First-principles data

Within PBEsol, monoclinic ZrW3Si5 (space group No. 8) is found to have a near-Fermi-level density of states (DOS, window half-width ≈ 0.2 eV) of 0.395 states/eV per atom.
Within r²SCAN, monoclinic Sn2Pb3S5 (space group No. 12) is found to have a formation energy from the elements of -0.56 eV per atom.
Within WC, KMgP (space group P4/nmm) (-4.5% biaxial strain in the (110) plane) is found to have a calculated minimum direct band gap of 2.015 eV.
Within MACE-MPA-0 (machine-learned potential), MgCuO2 (space group P3m1) (P3m1 order with 38% unlike pairs) is found to have a mean atomic volume of 11.2 A^3/atom.
cubic BiPdAuIn (space group No. 216) (in the InAuPdSn lattice) was studied in RPBE, where its near-Fermi-level density of states (DOS, window half-width ≈ 0.2 eV) equals 0.766 states/eV per atom and its mean Fermi speed equals 5.362 10⁵ m/s.
orthorhombic TiSnPb2S6 (space group No. 25) was studied in PBE, where its formation energy from the elements equals -0.60 eV per atom.
Within r²SCAN, cubic AlMn3Ni4 (space group No. 229) is found to have a calculated Eg of 0.00 eV.
Rb4HgP2 (space group R-3m) was studied in r²SCAN, where its hole conductivity effective mass (directional harmonic mean) equals 1.942 mₑ.
monoclinic NbTiVO6 (space group No. 8) was studied in MACE-MPA-0 (machine-learned potential), where its lowest zone-centre optic mode frequency (negative when imaginary) equals -74.91 cm⁻¹.
Within r²SCAN, L10 CoNi (space group P4/mmm) is found to have a polycrystalline P-wave velocity of 6.131 km s⁻¹, a polycrystalline transverse sound velocity of 3.162 km s⁻¹ and an elastic Debye temperature θD of 479.5 K.
rhombohedral FeBiO3 (space group No. 161) was studied in CHGNet 0.3.0 (machine-learned potential), where its mean atomic volume equals 12.8 A^3/atom. In the lab, it shows a volume of 12.47 Å³/atom (295 K, diffraction).
V6PbGe (space group P-6m2) was studied in PBEsol, where its mean atomic volume equals 14.5 A^3/atom.
Within rVV10, In4S3Te3 (space group C2/m) (+1% biaxial strain in the (100) plane) is found to have a calculated Eg of 0.00 eV.
monoclinic Zn2MgTe3 (space group No. 8) (+1% [100] uniaxial strain) was studied in PBEsol (remark: without LO-TO splitting), where its highest Γ-point phonon frequency equals 283 cm⁻¹.
tetragonal NbP (space group No. 109) (+2.25% biaxial strain parallel to (001), zero out-of-plane strain) was studied in PET-OMat-S (machine-learned potential), where its lowest zone-centre optic mode frequency (negative when imaginary) equals 168.8 cm⁻¹.
hexagonal Mn2La2I (space group No. 187) ([1-100], [0001] shear strain component = +1.5%) was studied in LDA, where its near-Fermi-level density of states (DOS, window half-width ≈ 0.2 eV) equals 1.018 states/eV per atom, its strain energy equals 0.620 meV/atom and its shear stress equals 0.558 GPa.
Within PBEsol, orthorhombic AlSb (space group No. 63) (+3% [010] uniaxial strain) is found to have an a of 5.584 angstrom, a b-axis length of 6.503 angstrom, a lattice constant c of 5.144 angstrom, a density of 5.290 g/cm^3, an average nearest-neighbor distance ⟨dNN⟩ of 2.812 angstrom and a distance from antimony to the closest atom in its first coordination shell of 2.812 angstrom. In experiments on unstrained AlSb (F-43m), the density is 4.26 g/cm³ (300 K).
wurtzite MgTe (space group No. 186) (biaxially strained by -3.6% in the (0001) plane) was studied in PBEsol, where its strain energy equals 16.70 meV/atom and its average of the two in-plane principal stresses (tension taken as positive) equals -2.276 GPa.
Within PBE, rock salt NbC is found to have a mean atomic volume of 11.3 A^3/atom. As measured, it has a volume of 11.16 Å³/atom (diffraction).
AgAsO3 (space group C2/c) was studied in PBE, where its mean atomic volume equals 15.9 A^3/atom. In the lab, AgAsO3 (Pca21) shows a volume of 13.57 Å³/atom (diffraction).
IrNi3GeSi3 (space group Pm) (+1.5% biaxial strain in the (001) plane, other dimensions held) was studied in revPBE, where its near-Fermi-level density of states (DOS, window half-width ≈ 0.2 eV) equals 0.291 states/eV per atom.
monoclinic Pt2SSeTe2 (space group No. 6) (biaxially strained by +1% in the (001) plane) was studied in r2SCAN+rVV10, where its near-Fermi-level density of states (DOS, window half-width ≈ 0.2 eV) equals 0.268 states/eV per atom, its strain energy equals 1.310 meV/atom and its average of the two in-plane principal stresses (tension taken as positive) equals 0.997 GPa.
orthorhombic MoSb2 (space group No. 58) (biaxially strained by -0.8% in the (001) plane) was studied in PBEsol, where its near-Fermi-level density of states (DOS, window half-width ≈ 0.2 eV) equals 0.772 states/eV per atom, its strain energy equals 2.176 meV/atom and its average of the two in-plane principal stresses (tension taken as positive) equals -1.930 GPa.
Within PBEsol, hexagonal MnS (space group No. 194) (remark: not the ground state) is found to have a total magnetic moment per atom of 2.08 μ_B/atom.
Within PBEsol, 24R-SiC (space group R3m) (+1% biaxial strain in the (0001) plane, other dimensions held) is found to have an average nearest-neighbor distance ⟨dNN⟩ of 1.895 angstrom, a distance from silicon to the closest atom in its first coordination shell of 1.893 angstrom and a longest center-to-vertex distance in the Si coordination polyhedron of 1.903 angstrom.
Within PET-MAD-S 1.6 (machine-learned potential), rhombohedral AlGa2LuS6 (space group No. 146) is found to have a mean atomic volume of 19.3 A^3/atom.
Cd4Hg4S7Se (space group Pm) (+0.5% biaxial strain in the (001) plane) was studied in Stillinger-Weber (force field), where its mean atomic volume equals 25.5 A^3/atom.
monoclinic K2SbNbO6 (space group No. 6) ([100], [010] shear strain component = +1.5%) was studied in r2SCAN+rVV10, where its calculated Eg equals 1.25 eV.
Within PBE+D3(BJ), an isolated sheet of AlCuAsI (+2.4% equibiaxial in-plane strain) is found to have a near-Fermi-level density of states (DOS, window half-width ≈ 0.2 eV) of 0.716 states/eV per atom, a strain energy of 8.902 meV/atom and an avg. in-plane σ2D (tension > 0) of 0.749 N/m.
trigonal AlIn5N6 (space group No. 156) (biaxially strained by +0.75% in the (0001) plane) was studied in PBE, where its strain along the (0001) plane normal equals -0.513 %.
hexagonal ScMgKH6 (space group No. 187) was studied in r²SCAN, where its calculated Eg equals 1.48 eV.
Within rSCAN, R8 Sn (space group No. 148) is found to have a near-Fermi-level density of states (DOS, window half-width ≈ 0.2 eV) of 0.150 states/eV per atom.